According to SevenNet-l3i5 (machine-learned potential), rhombohedral GaAl2B2N5 [R3m, No. 160] ([0001] axis strained uniaxially by -1.2%) has a volume of 8.9 Å³/atom.
According to DFT-LDA, zinc-blende gallium arsenide [F-43m, No. 216] (pressure: 3 GPa) has a volume of 21.2 Å³/atom. Experimentally, GaAs (F-43m) at ambient pressure has a volume of 22.59 Å³/atom (diffraction).